Calculated properties

Compound	Symmetry	Case	lab value	Theory	Remark	Result
CdAl2Se4	Cccm	-	CdAl2Se4 (I-4): band gap = 3.08 eV (13 K, optical energy gap)	TPSS	-	theoretical E_g (direct) 0.645 eV
ZnCdBeS3	Cm	-	-	r2SCAN	-	formation energy per atom -0.98 eV/atom
MnW3	Cmmm	-	-	HISS	-	magnetic moment 0.81 μ_B/atom
RuTa2	I4/mcm	-	-	r2SCAN	-	formation energy per atom -0.12 eV/atom
Al3GaN3P	Amm2	-	-	LDA	-	formation energy per atom -1.04 eV/atom
RuPb2	I4/mcm	at 6 GPa	-	HSE06	-	lowest optical phonon frequency at Γ (imaginary shown as negative) 69.34 cm⁻¹
Mo5Ti3	C2	-	-	r2SCAN	-	mean atomic volume 15.7 Å^3/atom
Cu4SiGeTe6	Cm	-	-	optPBE-vdW	-	formation energy per atom -0.07 eV/atom
ordered ScSe0.5S0.5	R-3m	-	-	HISS	-	mean atomic volume 18.7 Å^3/atom
PbGa2Mg4Ba	P4/mmm	-	-	r²SCAN+rVV10	-	mean atomic volume 25.8 Å^3/atom
GaRh2Ba	R-3m	-	-	PBEsol	-	formation energy per atom -0.41 eV/atom
Pb4Cd2S3Se3	C2/m	-	-	PBEsol	-	theoretical E_g (direct) 0.686 eV
SbTeSe	P-1	-	-	PBEsol	-	mean atomic volume 28.7 Å^3/atom
Ga4BAs5	I-4m2	-	-	HSEsol	-	theoretical bandgap energy 1.21 eV
CaAg2Se2	P-3m1	-	-	r2SCAN	-	harmonic average of the effective mass of holes over crystal directions 0.629 m_e
AlNiPtCo2Si	I212121	(100) in-plane biaxial strain of -0.5%	-	HSE06	-	mean atomic volume 13.1 Å^3/atom
TaLaO4	I41/a	(001) in-plane biaxial strain of +3.6%	unstrained TaLaO4 (Cmc21): volume = 13.63 Å³/atom (diffraction)	r²SCANh+SOC	-	mean atomic volume 14.7 Å^3/atom
WVS3Se	P3m1	-	-	rVV10	-	formation energy per atom -0.83 eV/atom
Ba3SrCd2Sb4	Cm	-	-	HSE06	-	formation energy per atom -1.04 eV/atom
AlInCu2O4	C2/m	-	-	DD-r²SCANH	-	theoretical E_g (direct) 3.037 eV
NaCl-type LaP	-	-	-	HSE06	-	theoretical bandgap energy 0.17 eV
rock-salt CdS	Fm-3m	+1% biaxial strain in the (001) plane	unstrained CdS (P63mc): band gap = 2.42 eV (bulk)	AM05	doubtful: the gap is so narrow that the bands may be crossed or inverted	theoretical bandgap energy 0.07 eV
MnTi3Co4	Im-3m	-	-	PBEsol+DMFT	-	max. long-lived d moment (PM state) 3.481 Bohr magnetons; largest instantaneous d-shell moment m_inst 3.655 Bohr magnetons
AlWTa2	P4/mmm	-	-	PET-OMAD-S (machine-learned potential)	without LO-TO splitting	highest-frequency Γ mode without LO–TO splitting 308 cm⁻¹